Relaxed structures from a DFT study of InSb (F-43m) with C on 1.56% of the In sites (2.3×10²⁰ cm⁻³); periodic array of neutral dopants, at the undoped r2SCAN+rVV10 lattice

They can include metastable forms, forms that only their symmetry keeps from distorting, and reference structures, such as a clean host or a free molecule. Many lattices were held, and may come from another functional.

A doped cell (1 C, 63 In and 64 Sb atoms), relaxed in r2SCAN on the undoped crystal's lattice:
128
Lattice="0 13.0415 13.0415 13.0415 0 13.0415 13.0415 13.0415 0" pbc="T T T"
C 0 0 0
In 6.521 6.521 0.018
Sb 1.355 1.355 1.355
Sb 11.687 11.687 1.355
Sb 4.841 4.841 1.612
Sb 8.2 8.2 1.612
In 6.505 3.262 3.262
In 3.262 6.505 3.262
In 9.78 6.537 3.262
In 6.537 9.78 3.262
Sb 4.841 1.612 4.841
Sb 1.612 4.841 4.841
Sb 11.43 8.2 4.841
Sb 8.2 11.43 4.841
Sb 8.151 4.891 4.891
Sb 4.891 8.151 4.891
Sb 14.669 11.414 4.892
Sb 11.414 14.669 4.892
In 6.521 0.018 6.521
In 3.262 3.262 6.505
In 9.78 3.262 6.537
In 0.018 6.521 6.521
In 6.521 6.521 6.521
In 13.024 6.521 6.521
In 3.262 9.78 6.537
In 9.78 9.78 6.505
In 16.302 9.781 6.522
In 6.521 13.024 6.521
In 13.041 13.041 6.526
In 9.781 16.302 6.522
Sb 14.666 8.15 8.15
Sb 11.407 11.407 8.148
Sb 17.933 11.417 8.15
Sb 8.15 14.666 8.15
Sb 14.676 14.676 8.148
Sb 11.417 17.933 8.15
Sb 8.2 1.612 8.2
Sb 11.43 4.841 8.2
Sb 4.891 4.891 8.151
Sb 1.612 8.2 8.2
Sb 8.151 8.151 8.151
Sb 4.841 11.43 8.2
In 6.537 3.262 9.78
In 3.262 6.537 9.78
In 9.78 6.505 9.78
In 16.302 6.522 9.781
In 6.505 9.78 9.78
In 13.039 9.782 9.782
In 19.561 9.781 9.781
In 9.782 13.039 9.782
In 16.301 13.044 9.782
In 6.522 16.302 9.781
In 13.044 16.301 9.782
In 9.781 19.561 9.781
Sb 8.2 4.841 11.43
Sb 14.669 4.892 11.414
Sb 11.407 8.148 11.407
Sb 17.933 8.15 11.417
Sb 4.841 8.2 11.43
Sb 8.148 11.407 11.407
Sb 14.672 11.411 11.411
Sb 21.191 11.414 11.414
Sb 4.892 14.669 11.414
Sb 11.411 14.672 11.411
Sb 17.935 14.676 11.407
Sb 8.15 17.933 11.417
Sb 14.676 17.935 11.407
Sb 11.414 21.191 11.414
Sb 11.687 1.355 11.687
Sb 1.355 11.687 11.687
In 6.521 6.521 13.024
In 13.041 6.526 13.041
In 9.782 9.782 13.039
In 16.301 9.782 13.044
In 6.526 13.041 13.041
In 13.041 13.041 13.041
In 19.557 13.041 13.041
In 9.782 16.301 13.044
In 16.301 16.301 13.039
In 13.041 19.557 13.041
In 22.919 16.206 13.051
In 16.206 22.919 13.051
Sb 11.414 4.892 14.669
Sb 8.15 8.15 14.666
Sb 14.676 8.148 14.676
Sb 4.892 11.414 14.669
Sb 11.411 11.411 14.672
Sb 17.935 11.407 14.676
Sb 8.148 14.676 14.676
Sb 14.672 14.672 14.672
Sb 21.191 14.669 14.669
Sb 11.407 17.935 14.676
Sb 17.933 17.933 14.666
Sb 14.669 21.191 14.669
In 22.919 13.051 16.206
In 26.073 16.206 16.206
In 13.051 22.919 16.206
In 16.206 26.073 16.206
In 9.781 6.522 16.302
In 6.522 9.781 16.302
In 13.044 9.782 16.301
In 9.782 13.044 16.301
In 16.301 13.039 16.301
In 13.039 16.301 16.301
In 19.561 16.302 16.302
In 16.302 19.561 16.302
Sb 11.417 8.15 17.933
Sb 8.15 11.417 17.933
Sb 14.676 11.407 17.935
Sb 11.407 14.676 17.935
Sb 17.933 14.666 17.933
Sb 14.666 17.933 17.933
Sb 21.193 17.932 17.932
Sb 17.932 21.193 17.932
In 9.781 9.781 19.561
In 13.041 13.041 19.557
In 16.302 16.302 19.561
In 19.562 19.562 19.562
Sb 11.414 11.414 21.191
Sb 14.669 14.669 21.191
Sb 17.932 17.932 21.193
Sb 21.193 21.193 21.193
In 16.206 13.051 22.919
In 13.051 16.206 22.919
In 26.073 22.919 22.919
In 22.919 26.073 22.919
In 16.206 16.206 26.073
In 22.919 22.919 26.073
